Computed values

When Ni4CoSi10 [R-3m, #166] (+2.4% biaxial strain in the (0001) plane, other dimensions held) is calculated with LDA, the computed band gap is 0.0 eV. We ran SCAN on Zn2MgCdSe4 [P-42m, #111] and found that its computed band gap is 1.7 eV. Experiment gives unstrained SnO2 (P42/mnm) a band gap of 3.6 eV (300 K, optical). We ran PBEsol on rutile SnO2 [P42/mnm] (+3% biaxial strain in the (001) plane, other dimensions held) and found that its computed band gap is 0.4 eV. When ZrHfN2 [Pmmn] is calculated with r²SCAN, the computed band gap is 0.0 eV. When a two-dimensional crystal of W4STe7 is calculated with r²SCAN, the computed band gap is 0.0 eV. Experimentally, unstrained TiRu (B2, Pm-3m) has a band gap of 0 eV (a metal, no gap). We ran r²SCAN on B2 TiRu [Pm-3m] (-2.4% uniaxial strain along [110]) and found that its computed band gap is 0.0 eV. We ran HSE06@PBE on ZrGeSi4N8 [Pm] (+2% uniaxial strain along [001]) and found that its computed band gap is 3.8 eV. We ran MS2 on TaW2Nb [P2/m, #10] (-1.6% biaxial strain in the (001) plane) and found that its computed band gap is 0.0 eV. We ran HSEsol on In5AlN4P2 [Cm] and found that its computed band gap is 0.0 eV. We ran B3LYP on PbGe3Se4 [Pm, #6] (+3% biaxial strain in the (001) plane, other dimensions held) and found that its computed band gap is 2.0 eV. In experiments on unstrained Si3N4 (amorphous), the band gap is 5.0 eV (298 K). When willemite-II trisilicon tetranitride [I-43d, #220] (+1% biaxial strain in the (001) plane) is calculated with HSE06@PBE, the computed band gap is 5.4 eV. When NbTaLa2O8 [C2, #5] is calculated with PBEsol+SOC, the computed band gap is 3.7 eV.